BaY₂MgO₅ (Immm, #71); r2SCAN+rVV10; volume: 13.6 Å³/atom
WAl31Bi16P16 (C2); r2SCAN+rVV10; volume: 25.4 Å³/atom
Sr₃Ni₄As₄ (Immm, #71); r2SCAN+rVV10; volume: 19.1 Å³/atom
In3AsSe3 (Cm); r2SCAN+rVV10; volume: 29.2 Å³/atom
MgHgZn₂S₄ (I-4, #82); r²SCAN; volume: 21.7 Å³/atom
Sc₂CuSe (Cmcm, #63); r²SCAN; volume: 19.1 Å³/atom
MgVO2 (R-3m); HSE; volume: 9.6 Å³/atom
CaTi₃N (P4/mmm, #123); r²SCAN; volume: 16.6 Å³/atom
AlV3O9 (C2/c); r2SCAN+U; volume: 14.5 Å³/atom
Ti₆Si₂B (P-62m, #189); r²SCAN; volume: 14.6 Å³/atom; vs measured: volume 14.86 Å³/atom (diffraction)
La₃Pd₄ (R-3, #148); r²SCAN; volume: 23.5 Å³/atom
Ba₄HfO₆ (R-3c, #167); r²SCAN; volume: 18.3 Å³/atom
ScMgCo4B4 (Pmmn), no spin; r²SCAN; volume: 9.9 Å³/atom
Ba₃PdBi₂ (Pnma, #62); r2SCAN+rVV10; volume: 37.3 Å³/atom
sodium germanate (Na₂GeO₃) (Cmc2₁, #36); HSE; volume: 13.9 Å³/atom; vs measured: volume 13.83 Å³/atom (diffraction)
BeCdGe₂P₄ (I-4, #82); r²SCAN; volume: 19.9 Å³/atom